First-principles data

When rutile magnesium fluoride (space group P4_2/mnm) (on the r2SCAN structure) is calculated with G0W0 from HSE06, the calculated minimum direct band gap is 13.10 eV. Experimentally, it has a band gap of 12.4 eV (reflectance).